hexagonal β-CCuNS, +3.6% shear strain between [0001] and [1-100]
functional: hybrid DFT (HSE06)
computed bandgap: 3.24 eV
measured: unstrained CCuNS (P63mc): band gap = 3.6 eV

Ag2SnSTeSe [Cc]
functional: DFT (r2SCAN)
remark: doubtful: the gap is so narrow that the bands may be inverted
harmonic average of the effective mass of holes over crystal directions: 1.058 m0

Nb2S5 [C2/m]
functional: DFT (r2SCAN)
remark: doubtful: it relaxed to a cell whose proportions differ from the given one's by over 8%
mean atomic volume: 28.8 A^3/atom

NaBa2SbO [P4/mmm]
functional: DFT-PBEsol
wavenumber of the lowest-lying optical phonon at the Brillouin zone centre (negative if imaginary): 51.92 cm⁻¹

NNi4 [Pm-3m], +2.4% biaxial strain in the (001) plane
functional: hybrid DFT (HSE06)
remark: doubtful: the cells may be in different spin or electronic states, so their differences needn't come from the stated change
electronic density of states near the Fermi level (within about 0.2 eV): 0.127 states/eV per atom
electron spin polarization in an energy window around E_F: 20.13 %
maximum site-projected spin moment: 1.200 Bohr magnetons
strain-induced change in total energy: -105.8 meV/atom

Pt2S2Se4Ta [P3m1]
functional: hybrid DFT (HSE06)
electronic density of states near the Fermi level (within about 0.2 eV): 0.211 states/eV per atom

Al4As2NP [Pm]
functional: HSE12
computed minimum direct band gap: 0.693 eV

S2SeTeZn4 [Pm]
functional: DFT (r2SCAN)
remark: without LO-TO splitting
maximum zone-center phonon frequency (no LO-TO splitting): 310 cm⁻¹

Hg4S2Te3Zn [R3m]
functional: PET-MAD-S 1.6 (machine-learned potential)
wavenumber of the lowest-lying optical phonon at the Brillouin zone centre (negative if imaginary): 16.69 cm⁻¹

Ti4NiCu [P4/mmm]
functional: DFT (r2SCAN)
unit-cell edge length a: 2.962 Å
c: 10.15 Å
D_calc: 5.853 g/cm3
mean nearest-neighbor separation: 2.644 Å

HfPtSe6Zr [Cm]
functional: evGW0@r2SCAN
computed minimum direct band gap: 1.413 eV

HgSeTe3Zn3 [Amm2]
functional: DFT (r2SCAN)
formation energy from the elements: -0.48 eV atom⁻¹

orthorhombic SnTi3
functional: MACE-MPA-0 (machine-learned potential)
formation energy from the elements: -0.31 eV atom⁻¹

AsAuSr2 [Fm-3m]
functional: DFT (r2SCAN)
Poisson's ratio ν_H in the Hill approximation: 0.248
aggregate compressional wave velocity V_P: 3.548 km/s
transverse elastic wave velocity in the polycrystal: 2.055 km/s
Debye temperature Θ_D from the average sound velocity: 224.7 K

N4RuW3 [P-3m1]
functional: DFT-PBEsol
electronic density of states near the Fermi level (within about 0.2 eV): 0.538 states/eV per atom

AuCl6Cu [R-3]
functional: PBEsol+DMFT
maximum long-time d-shell magnetic moment in the paramagnetic phase: 0.000 Bohr magnetons
instantaneous d-shell moment (maximum over sites): 0.256 Bohr magnetons

Ag2BiNi3 [P-6m2], on the lattice of Ni3In2Bi
functional: DFT (r2SCAN)
remark: without LO-TO splitting
maximum zone-center phonon frequency (no LO-TO splitting): 215 cm⁻¹

GeSe2 [R-3m]
functional: r2SCAN+D3(BJ)
remark: doubtful: it relaxed to a cell whose proportions differ from the given one's by over 8%
electronic density of states near the Fermi level (within about 0.2 eV): 0.267 states/eV per atom
average Fermi velocity: 3.143 10⁵ m/s

Li2ZnGeTe4 [I-42m]
functional: PBEsol+U
mean atomic volume: 28.6 A^3/atom

BaGePtZn2 [I4mm]
functional: HSEsol
computed bandgap: 0.00 eV

PtS3Se3Zr2 [P3m1]
functional: HSE06+D3(BJ)
elastic tensor component C13: 18.63 GPa
elastic tensor component C33: 55.54 GPa
elastic tensor component C44: 22.70 GPa
Poisson's ratio ν_H in the Hill approximation: 0.213

AgLiO6Ta2 [R3]
functional: MACE-MPA-0 (machine-learned potential)
formation energy from the elements: -2.50 eV atom⁻¹

Mo2Se6W [Cm], at 0.5 GPa
functional: rVV10
remark: without LO-TO splitting
maximum zone-center phonon frequency (no LO-TO splitting): 322 cm⁻¹

NiRh2Ga3 [P4/mmm]
functional: DFT-PBEsol
remark: doubtful: two programs disagree under PBEsol
out-of-plane (c-axis) ρλ product: 14.40 10⁻¹⁶ Ω m²

InKS3 [Cmc2_1]
functional: DFT-PBEsol
harmonic average of the effective mass of holes over crystal directions: 0.407 m0

Hf4S5Te3 [P3m1], on the lattice of Ti4S5Te3
functional: r2SCAN+rVV10
wavenumber of the lowest-lying optical phonon at the Brillouin zone centre (negative if imaginary): 16.06 cm⁻¹

Ag4MgSn [F-43m]
functional: MACE-MPA-0 (machine-learned potential)
Hill shear modulus: 18.22 GPa
VRH-averaged elastic modulus E: 49.78 GPa
elastic tensor component C11: 76.86 GPa
elastic tensor component C12: 54.41 GPa
elastic tensor component C44: 25.21 GPa
Poisson's ratio ν_H in the Hill approximation: 0.366

CaCuAgIn [F-43m]
functional: hybrid DFT (HSE06)
electronic density of states near the Fermi level (within about 0.2 eV): 0.384 states/eV per atom
average Fermi velocity: 9.141 10⁵ m/s
Hill shear modulus: 14.50 GPa
VRH-averaged elastic modulus E: 40.09 GPa
elastic tensor component C11: 77.93 GPa
elastic tensor component C12: 46.54 GPa

Hg3STe3Zn [R3m]
functional: DFT-PBEsol
remark: without LO-TO splitting
maximum zone-center phonon frequency (no LO-TO splitting): 270 cm⁻¹

VFe4 [I4/mmm]
functional: DFT (r2SCAN)
remark: doubtful
D_calc: 7.586 g/cm3
mean nearest-neighbor separation: 2.495 Å
unit-cell edge length a: 2.906 Å
c: 14.22 Å
⟨d⟩ from the V site to its 8 NNs: 2.509 Å

CoNi3 [I4/mmm]
functional: r2SCAN+rVV10
electronic density of states near the Fermi level (within about 0.2 eV): 1.137 states/eV per atom
average Fermi velocity: 2.866 10⁵ m/s
electron spin polarization in an energy window around E_F: -75.95 %
maximum site-projected spin moment: 1.950 Bohr magnetons
measured: CoNi3 (Fm-3m): ordered moment = 1.9 μB (for Co, neutron diffraction)

Pb2S3TeZn2 [P3m1]
functional: WC
formation energy from the elements: -0.38 eV atom⁻¹